tetragonal Ta2Se (space group P4/nmm) by r2SCAN+D3(BJ) → unit-cell parameter a 3.364 angstrom, cell length c 9.903 angstrom, density 13.06 g/cc, mean NN distance 2.717 angstrom, minimum first-shell distance around Se 2.664 angstrom, distance from Se to its farthest first-shell neighbor 2.830 angstrom; vs lab value: a = 3.375, c = 9.832 Å (diffraction)
triclinic C22H19NOSe (space group P1), at 3 GPa by r2SCAN+D3(BJ) → unit-cell parameter a 6.601 angstrom, b lattice parameter 7.445 angstrom, cell length c 8.742 angstrom, density 1.724 g/cc, mean NN distance 1.137 angstrom, minimum first-shell distance around O 1.224 angstrom; vs lab value: C22H19NOSe (P1): a = 6.916, b = 7.839, c = 9.235 Å (single crystal, 100 K, single-crystal X-ray diffraction, on the paper's own axes)
tetragonal Rb2TiWN4 (space group I-4) by hybrid DFT (HSE06) → unit-cell parameter a 5.923 angstrom, cell length c 8.506 angstrom, density 5.105 g/cc, mean NN distance 2.173 angstrom, minimum first-shell distance around W 1.851 angstrom, distance from W to its farthest first-shell neighbor 1.851 angstrom
tetragonal ZrVGe (space group I4/mmm) by DFT (r2SCAN) → unit-cell parameter a 3.735 angstrom, cell length c 14.52 angstrom, density 7.041 g/cc, mean NN distance 2.659 angstrom; vs lab value: a = 3.75 Å
orthorhombic Y2Sc6SbAs7 (space group Imm2) by DFT (r2SCAN) → unit-cell parameter a 7.976 angstrom, b lattice parameter 11.23 angstrom, cell length c 7.952 angstrom, density 5.101 g/cc, mean NN distance 2.758 angstrom
PbHfS3 (space group R3c), -0.8% biaxial strain in the (0001) plane by hybrid DFT (HSE06) → unit-cell parameter a 6.863 angstrom, cell length c 17.36 angstrom, density 6.779 g/cc, mean NN distance 2.574 angstrom, minimum first-shell distance around Pb 2.946 angstrom, distance from Pb to its farthest first-shell neighbor 2.947 angstrom; vs lab value: unstrained PbHfS3 (orthorhombic, Pnma): density = 6.84 g/cm³ (X-ray density)
Na2SrO2 (space group P-3m1) by DFT (PBEsol) → unit-cell parameter a 3.749 angstrom, cell length c 6.184 angstrom, density 3.654 g/cc, mean NN distance 2.382 angstrom
orthorhombic TiNb6In (space group Amm2), at 6 GPa by DFT (r2SCAN) → unit-cell parameter a 3.336 angstrom, b lattice parameter 9.187 angstrom, cell length c 9.201 angstrom, density 8.481 g/cc, mean NN distance 2.789 angstrom, minimum first-shell distance around Ti 2.736 angstrom
tetragonal WCo2Pt (space group I-4m2), spins ferromagnetic by DFT (PBEsol) → unit-cell parameter a 3.654 angstrom, cell length c 7.554 angstrom, density 16.36 g/cc, mean NN distance 2.584 angstrom
orthorhombic Bi2Se3 (space group Pnma), -0.75% uniaxial strain along [010] by DFT (r2SCAN) → unit-cell parameter a 12.39 angstrom, b lattice parameter 4.105 angstrom, cell length c 11.65 angstrom, density 7.336 g/cc, mean NN distance 2.768 angstrom, minimum first-shell distance around Se 2.715 angstrom; vs lab value: Bi2Se3 (Pnma): a = 11.83, b = 4.09, c = 11.62 Å (diffraction, on the paper's own axes); unstrained Bi2Se3 (tetradymite, R-3m): density = 7.51 g/cm³
monoclinic Cs2UO2Cl4 (space group C2/m), +2.25% biaxial strain in the (001) plane by DFT (r2SCAN) → unit-cell parameter a 12.28 angstrom, b lattice parameter 7.887 angstrom, cell length c 5.761 angstrom, density 4.107 g/cc, mean NN distance 2.523 angstrom; vs lab value: Cs2UO2Cl4 (C2/m): a = 11.929, b = 7.704, c = 5.816 Å (X-ray diffraction, on the paper's own axes)
3R-NbS2, at 1 GPa by r2SCAN+D3(BJ) → unit-cell parameter a 3.319 angstrom, cell length c 17.86 angstrom, density 4.591 g/cc, mean NN distance 2.465 angstrom, minimum first-shell distance around Nb 2.463 angstrom, distance from Nb to its farthest first-shell neighbor 2.468 angstrom; vs lab value: NbS2 (rhombohedral, R3m) at ambient pressure: a = 3.33, c = 17.81 Å, density = 4.4 g/cm³ (298 K)
Ir2Rh4Al3Ga3 (space group Pmmm), +0.8% uniaxial strain along [100] by DFT (r2SCAN) → unit-cell parameter a 3.021 angstrom, b lattice parameter 5.964 angstrom, cell length c 8.967 angstrom, density 11.16 g/cc, mean NN distance 2.590 angstrom, minimum first-shell distance around Al 2.586 angstrom
orthorhombic Rh3Pt4 (space group Immm), +2.4% uniaxial strain along [001] by DFT (r2SCAN) → unit-cell parameter a 2.735 angstrom, b lattice parameter 3.832 angstrom, cell length c 19.72 angstrom, density 17.50 g/cc, mean NN distance 2.733 angstrom, minimum first-shell distance around Rh 2.732 angstrom
monoclinic Pb3Te2Br2 (space group C2/m), +1.5% biaxial strain in the (001) plane by DFT (r2SCAN) → unit-cell parameter a 15.40 angstrom, b lattice parameter 4.648 angstrom, density 6.258 g/cc, mean NN distance 3.081 angstrom, minimum first-shell distance around Pb 3.050 angstrom, distance from Pb to its farthest first-shell neighbor 3.342 angstrom
tetragonal Mg2Sc2Co (space group I4/mmm) by DFT (PBEsol) → unit-cell parameter a 3.125 angstrom, cell length c 19.92 angstrom, density 3.371 g/cc, mean NN distance 2.851 angstrom, minimum first-shell distance around Sc 2.671 angstrom, distance from Sc to its farthest first-shell neighbor 3.246 angstrom
orthorhombic Ta3W2Mo (space group Cmmm), -1% biaxial strain in the (100) plane by DFT (r2SCAN) → unit-cell parameter a 4.629 angstrom, b lattice parameter 13.53 angstrom, cell length c 6.380 angstrom, density 16.73 g/cc, mean NN distance 2.759 angstrom, minimum first-shell distance around W 2.760 angstrom
orthorhombic NbWMo2Si2Ge6 (space group Imm2) by DFT (r2SCAN) → unit-cell parameter a 4.678 angstrom, b lattice parameter 9.355 angstrom, cell length c 8.184 angstrom, density 8.908 g/cc, mean NN distance 2.669 angstrom
rhombohedral BaNiCu2 (space group R3m) by DFT (r2SCAN) → unit-cell parameter a 4.201 angstrom, cell length c 16.12 angstrom, density 6.533 g/cc, mean NN distance 2.561 angstrom, minimum first-shell distance around Ba 2.930 angstrom, distance from Ba to its farthest first-shell neighbor 2.966 angstrom
monoclinic Fr4NaAg3S4 (space group C2/m) by DFT (r2SCAN) → unit-cell parameter a 15.84 angstrom, b lattice parameter 7.228 angstrom, cell length c 8.836 angstrom, density 5.300 g/cc, mean NN distance 2.800 angstrom, conventional unit cell angle β 122.1 degrees
orthorhombic TaTiIr10 (space group Pmmm) by DFT (r2SCAN) → unit-cell parameter a 3.869 angstrom, b lattice parameter 3.876 angstrom, cell length c 11.64 angstrom, density 20.46 g/cc, mean NN distance 2.710 angstrom, minimum first-shell distance around Ti 2.693 angstrom
triclinic C2H4FNS (space group P-1), at 1 GPa by HSE06+D3 → unit-cell parameter a 5.006 angstrom, b lattice parameter 5.743 angstrom, density 1.617 g/cc, mean NN distance 1.187 angstrom, distance from H to its farthest first-shell neighbor 1.093 angstrom
orthorhombic PbSn2ZnTe4 (space group Pmm2) by DFT (r2SCAN) → unit-cell parameter a 4.418 angstrom, b lattice parameter 6.337 angstrom, cell length c 9.137 angstrom, density 6.623 g/cc, mean NN distance 2.959 angstrom, minimum first-shell distance around Te 2.649 angstrom
In7GaSe4S4 (space group P3m1), -0.75% uniaxial strain along [0001] by HSE06+D3 → unit-cell parameter a 3.914 angstrom, cell length c 33.48 angstrom, density 4.926 g/cc, mean NN distance 2.557 angstrom, minimum first-shell distance around In 2.524 angstrom, distance from In to its farthest first-shell neighbor 2.793 angstrom
orthorhombic TiSiO4 (space group Pmmm), -1% biaxial strain in the (001) plane by DFT (PBEsol) → unit-cell parameter a 2.769 angstrom, b lattice parameter 6.198 angstrom, cell length c 6.312 angstrom, density 4.290 g/cc, mean NN distance 1.824 angstrom, minimum first-shell distance around Ti 1.868 angstrom
MoOBrCl3 (space group P1) by r2SCAN+rVV10 → unit-cell parameter a 6.253 angstrom, b lattice parameter 6.357 angstrom, cell length c 7.948 angstrom, density 3.486 g/cc, mean NN distance 2.123 angstrom
rhombohedral LiCa2AgCl6 (space group R3) by hybrid DFT (HSE06) → unit-cell parameter a 6.821 angstrom, cell length c 18.62 angstrom, density 2.707 g/cc, mean NN distance 2.619 angstrom, minimum first-shell distance around Ag 2.654 angstrom, distance from Ag to its farthest first-shell neighbor 3.009 angstrom
orthorhombic V2Cr2Al5 (space group Immm) by DFT (PBEsol) → unit-cell parameter a 3.694 angstrom, b lattice parameter 8.112 angstrom, cell length c 8.275 angstrom, density 4.564 g/cc, mean NN distance 2.584 angstrom, minimum first-shell distance around V 2.431 angstrom
orthorhombic TiWPt2Al4 (space group Pmm2), -3% biaxial strain in the (001) plane by DFT (r2SCAN) → unit-cell parameter a 3.747 angstrom, b lattice parameter 3.896 angstrom, cell length c 8.020 angstrom, density 10.35 g/cc, mean NN distance 2.645 angstrom, minimum first-shell distance around Pt 2.596 angstrom
monoclinic PtTaNbTe6 (space group Cm), +3% biaxial strain in the (001) plane by r2SCAN+rVV10 → unit-cell parameter a 14.13 angstrom, b lattice parameter 3.694 angstrom, cell length c 11.29 angstrom, density 7.912 g/cc, mean NN distance 2.718 angstrom, minimum first-shell distance around Te 2.615 angstrom
TaRu2 (space group P6422), at 4 GPa by DFT (r2SCAN) → unit-cell parameter a 4.802 angstrom, cell length c 6.785 angstrom, density 14.09 g/cc, mean NN distance 2.641 angstrom, minimum first-shell distance around Ta 2.641 angstrom, distance from Ta to its farthest first-shell neighbor 2.795 angstrom
Pb2STe (space group Pmc21) by DFT (PBEsol) → unit-cell parameter a 4.301 angstrom, b lattice parameter 7.458 angstrom, cell length c 7.875 angstrom, density 7.547 g/cc, mean NN distance 2.861 angstrom